Computed values

According to r²SCAN, PtAuAgZn (P4mm) has a ρ(300 K) of 4.2 micro-ohm cm.
According to r²SCAN, ordered Hf0.75Zr0.25GeSb (#107) (at 2 GPa) has an atomic volume of 20.5 Å3/atom.
According to HSE, PtAg (#221) (remark: without LO-TO splitting) has a top zone-centre optical mode of 171 cm^-1.
According to r²SCAN, BeCdSi2P4 (#82) has a D_calc of 3.310 g/cm³, a ⟨dNN⟩ of 2.270 Å, a lattice parameter along the a axis of 5.375 Å, a c-axis length of 10.47 Å and a mean bond length at the Si site for 4-fold coordination of 2.263 Å.
At the r²SCAN level, LuScAu2O6 (P2/m) shows a D_calc of 8.775 g/cm³, a ⟨dNN⟩ of 2.023 Å, a lattice parameter along the a axis of 6.458 Å, a length of lattice vector b of 3.228 Å, a c-axis length of 6.603 Å and a cell angle beta (conventional cell) of 102.6 deg.
At the GGA-PBEsol level, CsLuS2O8 (#164) shows a one-third of the trace of the high-frequency dielectric tensor of 2.474, a static refractive index n(0) averaged over directions of 1.573 and an extraordinary minus ordinary refractive index of -0.025.
According to SevenNet-l3i5 (machine-learned potential), Sc3PS2 (#71) has a bulk elastic modulus of 109 GPa.
At the HSE level, rutile SnO2 (#136) (-0.75% biaxial strain in the (100) plane) (remark: without LO-TO splitting) shows a top zone-centre optical mode of 781 cm^-1. In the lab, unstrained SnO2 (rutile (cassiterite), P42/mnm) shows a highest zone-centre phonon of 773 cm⁻¹ (Raman).